First-principles data

According to r2SCAN, tetragonal NbTaAu<sub>2</sub>Ag<sub>4</sub>S<sub>8</sub> (P-4m2) (-2% (001) biaxial strain) (remark: without LO-TO splitting) has a top optical phonon of 391 cm⁻¹.
According to r2SCAN, tetragonal TaGe (tantalum germanide) (I4<sub>1</sub>md) (with the lattice vectors of TaP) (remark: without LO-TO splitting) has a top optical phonon of 314 cm⁻¹.
According to HSE06+D3, rhombohedral CO<sub>2</sub> (R-3m) (external pressure of 1.5 GPa) (remark: without LO-TO splitting) has a top optical phonon of 2408 cm⁻¹. When CO2 (alpha-CO2 (cubic), Pa-3) is measured, the highest zone-centre phonon is 2344 cm⁻¹ (film, 65 K, infrared transmission spectroscopy).
According to HSE06, monoclinic In<sub>2</sub>GaAlSe<sub>4</sub> (indium gallium aluminum selenide) (C2) (remark: without LO-TO splitting) has a top optical phonon of 363 cm⁻¹.